compound, symmetry, theory, incompressibility [GPa], observed
LiN3, C2/m, r2SCAN+D3, 42, bulk modulus = 19.1 GPa (equation of state)
MnAl2O4 spinel, Fd-3m, HSEsol, 210, "bulk modulus = 200 GPa (single crystal, Brillouin scattering)"
sodium chloride (NaCl), -, r2SCAN meta-GGA, 29, bulk modulus = 24.1 GPa
monticellite (calcium magnesium orthosilicate), Pnma, BLYP, 95, "bulk modulus = 113 GPa (olivine, single crystal, 300 K, isothermal, K' fixed at 4, natural sample with minor Fe, high-pressure X-ray diffraction)"
ferroelectric sodium nitrite, -, BLYP, 23, "bulk modulus = 21.9 GPa (single crystal, diamond-anvil single-crystal XRD)"
tetragonal sodium borohydride (NaBH4), P4_2/nmc, AM05, 18, bulk modulus = 22.2 GPa (tetragonal)
rhombohedral perovskite praseodymium aluminate, -, vdW-DF2, 173, -
cubic iron(II) oxide (FeO), Fm-3m, "r2SCAN+U, Reuss's bound at 300 K", 137, "bulk modulus = 154 GPa (wüstite, isothermal, high-pressure XRD)"
brownmillerite dicalcium ferrite, -, "PBEsol, Reuss's bound at 300 K, on the crystal relaxed again in that", 119, -
tetragonal lutetium nickel borocarbide (LuNi2B2C), I4/mmm, LAK, 195, -
rock-salt europium telluride, -, RPBE, 28, bulk modulus = 40 GPa (high-pressure compression)
rhombohedral PdCrO2, R-3m, "vdW-DF3-opt2, Reuss's bound, as under hydrostatic pressure", 160, -
rock-salt lanthanum monotelluride, Fm-3m, r2SCAN meta-GGA, 58, bulk modulus = 60.6 GPa
wurtzite AlN, P63mc, MS2, 210, bulk modulus = 201 GPa
cubic perovskite thallium manganese chloride, Pm-3m, revPBE, 28, -
Ta4AlC3, P63/mmc, "r2SCAN, Reuss's bound at 300 K", 242, "bulk modulus = 261 GPa (powder, anvil cell compression)"